DFT results

At the r²SCAN level, BeZn3Se2Te2 (Pmm2, No. 25) (at 1.5 GPa) shows a mean atomic volume of 23.5 Å³ per atom.
According to PET-OMat-S (machine-learned potential), CsLiSe (P42/mmc, No. 131) has a mean atomic volume of 39.5 Å³ per atom.
At the r²SCAN level, Ni8Ga (I4/mmm, No. 139) shows a magnetic moment of 0.47 μB per atom.
According to LDA, CdPbSe2 (P4/mmm, No. 123) (remark: doubtful: it includes the strain energy of another functional's geometry) has a formation energy referenced to the Fm-3m phases of PbSe and CdSe of 56.66 meV atom⁻¹.
According to OFR2, V5Mo (P-3m1) (+1.2% biaxial strain in the (0001) plane) has a density of states within about 0.2 eV of the Fermi energy of 1.407 states/eV per atom and an average in-plane stress (tensile positive) of 1.502 GPa.
According to r²SCAN, Cd4ZnSe2Te3 (R3m, No. 160) (on the lattice of Hg4ZnSe2Te3) has a lowest zone-center optical phonon frequency (negative if imaginary) of 22.35 cm⁻¹.
At the PBEsol level, Zn4HgS5 (R3m) (remark: doubtful) shows a one-third of the trace of the high-frequency dielectric tensor of 6.912, an isotropic average of the lattice thermal conductivity tensor at room temperature of 3.527 W/m·K, a phonon thermal conductivity perpendicular to the c-axis at room temperature of 4.753 W/m·K, a c-axis phonon thermal conductivity κ_ph at room temperature of 1.076 W/m·K, a directionally averaged lattice thermal conductivity at room temperature without isotope scattering of 3.717 W/m·K and an isotropically averaged refractive index n(λ → ∞) of 2.629.
Measurements on BaS3 (P-421m) find a band gap of 2.51 eV (nanostructure, diffuse reflectance). At the HSE06 level, barium trisulfide (Aea2, No. 41) (-1.2% uniaxial strain along [010]) shows a calculated band-gap energy of 2.19 eV.
According to MS0, ZrAuCl6 (P-1) (remark: doubtful: it includes the strain energy of another functional's geometry) has a formation enthalpy of -1.20 eV/atom.
At the PET-OMat-S (machine-learned potential) level, CaLaAgTe3 (P21/m) shows a formation enthalpy of -1.25 eV/atom.
According to PBEsol, Li4Ba2Ca2SbAs3 (Cm, No. 8) (remark: doubtful: it relaxed to a cell whose proportions differ from the given one's by over 8%) has a hole effective mass m_h* harmonically averaged over directions of 0.174 m_e, a polycrystalline shear modulus in the Voigt-Reuss-Hill approximation of 31.46 GPa, an E_Hill of 75.22 GPa, a highest zone-center phonon frequency of the computed cell of 416.5 cm⁻¹, a formation energy referenced to the P-3m1 phases of Li2BaCaAs2 and Li2BaCaSb2 of 10.38 meV atom⁻¹ and a Voigt-Reuss-Hill Poisson ratio ν_VRH of 0.195.
At the r²SCAN level, BeCdZn2S4 (Cm) shows a calculated density of 4.046 g/cc, a ⟨d_NN⟩ of 2.248 angstrom, an a-axis lattice constant of 12.67 angstrom, a b of 3.784 angstrom, a lattice constant c of 6.604 angstrom and a conventional unit cell angle β of 99.55 deg.
According to PET-OMAD-S (machine-learned potential), Mg3Zr (P4/mmm, No. 123) has a bulk modulus of 47 GPa.
Experimentally, AlAs (F-43m) has a volume of 22.67 Å³/atom (diffraction). At the PBEsol level, aluminium arsenide (P42/mnm, No. 136) shows a mean atomic volume of 24.0 Å³ per atom.
At the r²SCAN level, Li2YScSeS3 (Pm) shows a lowest zone-center optical phonon frequency (negative if imaginary) of 84.60 cm⁻¹, a one-third of the trace of the high-frequency dielectric tensor of 5.949 and an isotropically averaged refractive index n(λ → ∞) of 2.439.
According to r²SCAN, La2STeH2 (P-3m1) has a mean atomic volume of 20.5 Å³ per atom.